Calculated properties

TaRuNa2O6 (P2_1/c, no. 14) was studied in r2SCAN+rVV10, where its maximum atomic magnetic moment μ_max equals 1.45 μ_B, its μ_0M_s equals 0.00 T and its energy of the lowest non-ferromagnetic order relative to the ferromagnetic state equals -120 meV per magnetic atom. Pb2NiLa5 (I4/mcm, no. 140) was studied in r²SCAN, where its maximum atomic magnetic moment μ_max equals 0.35 μ_B, its μ_0M_s equals 0.03 T, its magnitude of the spin polarisation of the Fermi-level density of states equals 65 % and its energy of the lowest non-ferromagnetic order relative to the ferromagnetic state equals 74 meV per magnetic atom. Within r²SCAN, FeBaO2F (Imma, no. 74) is found to have a maximum atomic magnetic moment μ_max of 3.66 μ_B, a μ_0M_s of 0.00 T and an energy of the lowest non-ferromagnetic order relative to the ferromagnetic state of -363 meV per magnetic atom. Measurements on FeBaO2F (6H hexagonal perovskite, P63/mmc) find an ordered moment of 3.65 μB (for Fe, 300 K, neutron powder diffraction). Fe3GeN (P-4m2) was studied in r²SCAN (remark: the magnetic order is undecided), where its maximum atomic magnetic moment μ_max equals 2.48 μ_B, its μ_0M_s equals 0.00 T, its magnitude of the spin polarisation of the Fermi-level density of states equals 0.0 % and its energy of the lowest non-ferromagnetic order relative to the ferromagnetic state equals -23 meV per magnetic atom. Mn3YB2 (P6/mmm, no. 191) was studied in r²SCAN, where its maximum atomic magnetic moment μ_max equals 2.39 μ_B, its μ_0M_s equals 1.07 T, its magnitude of the spin polarisation of the Fermi-level density of states equals 53 % and its energy of the lowest non-ferromagnetic order relative to the ferromagnetic state equals 44.5 meV per magnetic atom. Fe2MnCoO6 (Ibca, no. 73) was studied in r2SCAN+U, where its maximum atomic magnetic moment μ_max equals 3.93 μ_B, its μ_0M_s equals 0.00 T and its energy of the lowest non-ferromagnetic order relative to the ferromagnetic state equals -52 meV per magnetic atom. MnBO3 (C2/c, no. 15) was studied in GGA-PBE, where its maximum atomic magnetic moment μ_max equals 3.15 μ_B and its energy of the lowest non-ferromagnetic order relative to the ferromagnetic state equals -25 meV per magnetic atom. Within r²SCAN, CrNa4SeBr3 (P4/nmm, no. 129) is found to have a maximum atomic magnetic moment μ_max of 3.77 μ_B, a μ_0M_s of 0.00 T and an energy of the lowest non-ferromagnetic order relative to the ferromagnetic state of -541 meV per magnetic atom.